GGA-PBE gives RbSbB2O6 (Cc, #9) a theoretical density of 4.02 g/cm^3 and an atomisation energy per atom of 5.48 eV per atom.

r²SCAN predicts that ReNiB (Pnma, #62) has a ΔH_f of -0.25 eV per atom.

HSE06 gives half-Heusler LuNiBi a calculated electronic band gap of 0.21 eV.

BEEF-vdW predicts that ScGa (P4/mmm) has a theoretical density of 5.01 g/cm^3 and a DOS(E_F) of 0.45 per eV per atom.

r2SCAN+U gives FePa2O6 (Immm, #71) a magnetization M of 0.00 μ_B/atom.

r2SCANh predicts that Li3ZnAlS4 (Pna2_1, #33) has a calculated direct gap E_g^dir of 4.77 eV, a theoretical density of 2.44 g/cm^3 and a ΔE vs. competing phases of 31 meV atom⁻¹.

r²SCAN gives HfIr (P2_13, #198) a ΔH_f of -0.87 eV per atom. Experimentally, HfIr (phase not stated) has a formation enthalpy of -196.1 kJ/mol (crystal structure not reported).

r2SCAN+U gives LiV2F7 (C2/c, #15) a theoretical density of 3.58 g/cm^3 and a ΔE vs. competing phases of 5 meV atom⁻¹.

HSE06 gives ordered Mg0.75Zn0.25Se (P-43m, #215) a calculated electronic band gap of 3.25 eV.

r2SCAN+U gives Rb2HgVCl6 (P-3m1, #164) a V/N of 28.5 Å^3/atom.

GGA-PBE predicts that Na2B2S5 (Cmcm, #63) has a theoretical density of 1.59 g/cm^3, a ΔE vs. competing phases of -21 meV atom⁻¹ and an atomisation energy per atom of 4.04 eV per atom.

r²SCAN predicts that FeCoRuSi (F-43m) has a largest local moment of 3.13 Bohr magnetons, a magnetization of 1.22 T, a magnitude of the spin polarisation of the Fermi-level density of states of 91 % and an energy by which FM order is favored over the best competing order of 99 meV per magnetic atom. As measured, FeCoRuSi (F-43m) has a saturation moment per atom of 1.2 μB (5 K, isothermal magnetisation).